According to GFN1-xTB (tight binding), hexagonal boron nitride (BN) (P-6m2, No. 187) has a volume per atom of 9 A^3/atom. In the lab, BN (F-43m) shows a volume of 5.91 Å³/atom (diffraction).